Formula, Space group, System, experiment, Functional, Remark, Result
CuSiO3, R-3, -, -, PBEsol+SOC, -, electronic density of states near the Fermi level (within about 0.2 eV) 0.543 states/eV per atom; max. atomic spin moment ms 0.618 μB; magnitude of the largest atomic orbital magnetic moment 0.082 μB
rhombohedral Zr2Al4C5, R-3m, +0.5% uniaxial strain along [1-100], unstrained Zr2Al4C5 (R3m): volume = 11.86 Å³/atom (diffraction), SevenNet-0 (machine-learned potential), -, mean atomic volume 12.2 Å3/atom
cubic RuMg2H6, Fm-3m, at 6 GPa, -, r2SCAN, -, mean atomic volume 7.5 Å3/atom
rhombohedral Mn4Pt3, R3, at 15 GPa, -, PBEsol, "not the ground state; doubtful: the cells may be in different spin or electronic states, so their differences needn't come from the stated change", net magnetic moment μ 0.01 Bohr magnetons per atom